When rock salt CaSe is calculated with PET-OMAD-S (machine-learned potential), the atomic volume is 25.3 Å^3/atom.
We ran PBE on B1 ZrC and found that its atomic volume is 13.0 Å^3/atom. Experimentally, ZrC (Fm-3m) has a volume of 12.98 Å³/atom (298 K, diffraction).